Simulation summary

With r²SCAN+rVV10, we obtain for CdCN2 in C2/m a cell volume per atom of 13 Å³/atom. In experiments on CdCN2 (R-3m), the volume is 13.10 Å³/atom (diffraction).
With HSE06, we obtain for orthorhombic Ge2Sn4SiC in Amm2 (-0.8% uniaxial strain parallel to [100]) (remark: without LO-TO splitting) a top zone-centre optical mode of 516 cm^-1.